DFT results

Formula  Space group  System  Theory  Result  experimental value
CrVO4-III  -  -  r2SCAN+U, Reuss's bound at 300 K  r2SCAN+U Reuss bulk modulus B_R at 300 K 101.2 GPa  bulk modulus 63 GPa (orthorhombic CrVO4-type (phase III), 300 K, high-pressure powder XRD)
MnI2  P-3m1  -  optB86b-vdW  volume per atom 32.8 Å³/atom  -
TiNb2AlC2  P63/mmc  -  DFT-r2SCAN  heat of formation -0.76 eV per atom  -
(111) L12 TiPt3 surface  -  -  the study of adsorption in the RPA (on RPBE's orbitals and structures)  RPA energy of atop CO relative to its most stable non-atop site -0.03 eV; RPA energy of H at the top site relative to its most stable non-top site 0.17 eV  -
GdAl4  Imma  (112) surface  DFT-r2SCAN  work function Φ 4.13 eV  -
NdCoSi2  Cmcm  (100) surface, no spin  DFT-r2SCAN  surface energy γ 1.68 J/m²  -
cubic Ag1 Cd2  Fm-3m  -  DFT-r2SCAN  net magnetization 0.00 μB per atom  -
monoclinic Au1 Ba6 Ir1  P2_1/m  non-spin-polarized  DFT-r2SCAN  calculated density 5.51 g/cm3; E_coh 3.13 eV per atom; DOS at E_F 0.876 per eV per atom  -
Ca2Pt2Ga  C2/c  (101) surface  DFT-r2SCAN  surface energy γ 0.99 J/m²  -
Sr3Ac2Sn4  Pnma  no spin  r2SCAN+rVV10  volume per atom 35.4 Å³/atom  -
(001) orthorhombic Ge2 Mg1 Ni2 surface  Cmcm  -  RPBE  C adsorption energy (RPBE) 2.786 eV; adsorption energy of CH3 calculated with the RPBE functional 0.55 eV; E_ads(C) − E_ads(CH3) (RPBE) 2.23 eV  -
CoGe53  F-43m  -  DFT-r2SCAN  shear modulus 50 GPa; E-modulus 122 GPa  -
(011) triclinic Fe1 Ir1 O6 Sr2 surface  P-1  -  DFT-r2SCAN  surface energy γ 1.31 J/m²  -
rhombohedral Cd4 Hg1 Te5  R3m  -  DFT-HSE06  computed VBM–CBM gap 1.02 eV  Cd4 Hg1 Te5 (alloy, F-43m): band gap 1.05 eV (300 K, optical transmission)
Sr7Au5  C2/m  (20-3) surface  DFT-r2SCAN  surface energy γ 0.48 J/m²  -
Ag2MgSiTe4  I-42m  -  r2SCAN+rVV10  bulk modulus 46 GPa  -
Mg17Zn9MoO27  R3m  -  DFT-r2SCAN  bulk modulus 163 GPa  -
monoclinic Fe1 In31 Se16 Sn16  P2  -  r2SCAN+rVV10  net magnetization 0.00 μB per atom  -
tetragonal Os1 Y2  I4/mmm  -  r2SCAN+rVV10  shear modulus 34 GPa; E-modulus 87 GPa  -
(021) orthorhombic In3 Pd2 Y3 surface  Cmcm  -  DFT-r2SCAN  surface energy γ 1.09 J/m²  -
monoclinic Au2 In3 La1  C2/m  -  DFT-r2SCAN  shear modulus 24 GPa; E-modulus 66 GPa  -
rhombohedral Mo1 Ru3 Y2  R-3m  -  r2SCAN+rVV10  shear modulus 48 GPa; E-modulus 132 GPa  -
hexagonal MgCN3H3  P6_3/m  -  DFT-HSE06  computed lowest direct bandgap 5.94 eV; calculated density 2.13 g/cm3; decomposition energy ΔE_d (compound minus competing phases) 13 meV atom⁻¹  -
cubic O1 Sc1 Y3  Pm-3m  -  DFT-r2SCAN  Wulff shape elongation 1; equilibrium morphology flatness 1; area-weighted mean surface energy from the Wulff construction 1.052 J/m²; energy of formation of a 5 nm nanocrystal -1.000 eV per atom; sphericity of the Wulff shape 0.96  -